Cu3SbSe3 (R-3) / DD-r2SCANH with spin-orbit coupling / calculated band gap: 0.99 eV; vs observed: Cu3SbSe3 (Pnma): band gap = 0.95 eV (powder, 295 K, optical absorption edge)
K₃VO₄ (#198) / DD-r2SCANH / calculated band gap: 7.98 eV
CaTe₂O₅ (#14) / hybrid DFT (HSE06) / calculated band gap: 4.72 eV
CoH (Fm-3m) / DFT-PBE / calculated band gap: 0.00 eV
RbTiF₄ (#63) / DFT (r2SCAN) / calculated band gap: 1.08 eV
Li₅HF₆ (#1) / an optimally tuned hybrid / calculated band gap: 14.10 eV
Cs₂PdBr₅ (#123) / HSEsol / calculated band gap: 1.43 eV
CsLu3O5 (Cmcm) / r2SCANh / calculated band gap: 4.70 eV
LuTaO4 (P21) / GW (G0W0 from r2SCAN) / calculated band gap: 5.53 eV
clinopyroxene ZnSiO₃ (#15) / DD-r2SCANH with spin-orbit coupling / calculated band gap: 7.43 eV
Mg4CdZnN4 (P4/mmm) / hybrid DFT (HSE06) / calculated band gap: 2.37 eV
Cu₃VTe₂Se₂ (#35) / DFT (r2SCAN) / calculated band gap: 0.70 eV
InTeCl (Pnnm) / hybrid DFT (HSE06) / calculated band gap: 2.57 eV
Bi₂Th₅S₁₃ (#166) / hybrid DFT (HSE06) / calculated band gap: 1.31 eV
Li₂MgI₄ (#82) / hybrid DFT (HSE06) / calculated band gap: 4.92 eV
LiAgS (#216) / hybrid DFT (HSE06) / calculated band gap: 1.57 eV